Calculated properties

crystal, symmetry, system, experiment, theory, remark, result
Ti6Ga2C, Fm-3m, -, -, PBEsol+DMFT, -, largest lasting magnetic moment of any d shell in the paramagnetic regime 0.283 μ_B; largest equal-time local magnetic moment of any d shell 1.640 μ_B; quasiparticle mass enhancement factor m*/m_b 1.284
V2Se3Te, "P-6m2, hexagonal", -, -, PBEsol+DMFT, -, largest lasting magnetic moment of any d shell in the paramagnetic regime 0.832 μ_B; largest equal-time local magnetic moment of any d shell 2.043 μ_B; quasiparticle mass enhancement factor m*/m_b 1.754
SrZn5, "P6/mmm, hexagonal", -, SrZn5 (Pnma): volume = 19.59 Å³/atom (diffraction), PET-OMAD-S (machine-learned potential), -, V/N 19 Å^3/atom
Ag10PtAu, "Fmmm, orthorhombic", +3% (100) biaxial strain, -, optB88-vdW, -, V/N 18 Å^3/atom
Te, "P41, tetragonal", -, Te (P3121): band gap = 0.33 eV (0 K), HISS, -, calculated minimum direct band gap 1.308 eV
Ti2HfNbC4, "P4mm, tetragonal", -, -, GGA-PBEsol, -, bulk modulus B_0 273 GPa
hcp Cd, -, under 3 GPa, "Cd (P63/mmc) at ambient pressure: resistivity = 6.8 μΩ cm (in the basal plane, 298 K), electron–phonon coupling constant = 0.42 (empirical value); Cd (hcp, P63/mmc) at ambient pressure: resistivity = 7.79 μΩ cm (along c, 298 K)", r²SCAN, -, lowest zone-centre optic mode frequency (negative when imaginary) 41.34 cm^-1; 300 K lattice-scattering resistivity in the basal plane 7.763 μΩ cm; phonon-limited electrical resistivity ρ_c at room temperature 11.88 μΩ cm; electron-phonon coupling constant λ 0.527; conduction-electron mean free path at room temperature 14.75 nm
VSn2S5Se, "P3m1, trigonal", -, -, BEEF-vdW, doubtful: it relaxed to a cell whose proportions differ from the given one's by over 8%, E_f -0.5 eV atom⁻¹
WTiC2, "P31m, trigonal", -, -, GGA-PBEsol, -, lowest zone-centre optic mode frequency (negative when imaginary) 100.6 cm^-1
Cd6SSe2Te3, Pm, -, -, GGA-PBEsol, -, CBM effective mass 0.05 m_e
CaAuGe, "P-6m2, hexagonal", in the BaAuGe lattice, -, r²SCAN, without LO-TO splitting, top zone-centre optical mode 161 cm^-1
TiAuGa2, "P4/mmm, tetragonal", -, -, GGA-PBEsol, without LO-TO splitting, top zone-centre optical mode 250 cm^-1
BaCaAu2Ag2, "P-3m1, trigonal", under 8 GPa, -, sX-LDA, -, calculated band-gap energy 0.0 eV
CoNiTe4, "P21/c, monoclinic", -, -, OFR2, doubtful: it includes the strain energy of another functional's geometry, E_f -0.2 eV atom⁻¹
M'-YTaO4, -, +2% biaxial (100) strain at constant perpendicular cell length, "YTaO4 (P2/c): optical gap = 5.1 eV (at an unstated temperature, from absorption and luminescence, on a powder)", r²SCAN, -, calculated band-gap energy 4.6 eV
AgCuO2, Pmna, -, -, HSEsol+SOC, "doubtful: the run may have ended in a false, metastable or unconverged electronic or spin state", DOS near E_F (about ±0.2 eV) 0.305 states/eV per atom